DFT results

formula; symmetry; system; expt.; theory; remark; result
Mg₂La₃Al₇; R-3m; neutral lanthanum-site vacancy (20-fold site), 48-atom supercell, referenced to the pure elements; -; MS-B86bl; doubtful: it includes the strain energy of another functional's geometry; E_f 2.14 eV
kotulskite (palladium monotelluride); P6₃/mmc; (10-10) surface, slab thickness = 14.4 Å; bulk PdTe (NiAs type, P63/mmc): band gap = 0 eV (a metal, no gap); HSE03; -; computed electronic band gap 0.00 eV
FeTa2S6; Cm; -; -; BEEF-vdW; doubtful; electron band mass 1.53 m₀
ε1-tricopper germanide(100); Pmmn; slab thickness = 4.2 Å; -; GGA-PBEsol; -; computed electronic band gap 0.00 eV
Nb₂WSi₂; P4/mbm; -; -; rVV10; doubtful: it includes the strain energy of another functional's geometry; enthalpy of formation -0.39 eV/atom
Ag₅In₃; Cmmm; germanium substitutional on indium (next to 8 Ag and 4 In), sublattice concentration 1/12; -; r²SCAN+SOC; -; DOS within ~0.4 eV of E_F 0.295 states/eV per atom
Zr4TiZn; P4/mmm; -; -; GGA-PBEsol; -; average volume per atom 19.9 Å³/atom
GdNbO4; C2/c; Ta substituting for Nb, 1 in 4; undoped GdNbO4 (monoclinic fergusonite, C2/c): band gap = 4.93 eV (powder, UV-vis diffuse reflectance); HSE; -; "computed widest gap in the density of states around E_F 5.110 eV; computed energy gap between occupied and unoccupied states 5.110 eV; net spin magnetisation per cell 28 μ_B; maximum spin magnetic moment on a single atom 6.939 μ_B"